Computed values

Calculations on a neutral Ge vacancy (site 1 of 4) in SnGe4STe4 (Cm) (30-atom cell, from the pure elements) with PET-OMAD-S (machine-learned potential) yield a formation energy E_f of 0.36 eV.

Calculations on the v_{Rh}^0 defect (next to 2 As, 4 Ga and 8 Rh) in Ga2Rh5As (Pbam) (32-atom host supercell) with DFT-PBEsol yield an average outward breathing displacement of the defect's nearest neighbours of -0.030 Å and a largest atomic shift in the host crystal of 0.105 Å.

With DFT-PBEsol, we obtain for a (001)-oriented surface of Zn2C (P42/mnm) (8.2 Å thick layer) an electron work function of 4.61 eV.

With DFT-PBEsol, we obtain for the Cl_{Se} defect (site 1 of 3) in Bi2Y2Se3Te3 (P1) (1-in-9 replacement) (remark: doubtful) a total magnetic moment per cell of 0.318 Bohr magnetons and a maximum site-projected spin moment of 0.042 Bohr magnetons.

Calculations on rock-salt ZrN with DFT-PBEsol yield a ΔEf of -1.97 eV atom⁻¹. When it is measured, the formation enthalpy is -366 kJ/mol (cubic).

Calculations on ordered Mg0.25Zn0.75F2 (Immm) with PBEsol+D3(BJ) (remark: doubtful: it includes the strain energy of another functional's geometry) yield a ΔEf of -2.58 eV atom⁻¹.

With HSE06@PBE, we obtain for an isolated sheet of BN (P-6m2) (2-layer) a calculated bandgap energy of 5.72 eV. Experiment gives BN (P-6m2) an optical gap of 6.1 eV (film, 1 layer, 10 K, deep-UV reflectance and photoluminescence).

Calculations on Al3GaMg6O12 (Cm) with DFT-PBE yield an average distance from Mg to its 4 nearest neighbors of 1.963 Å.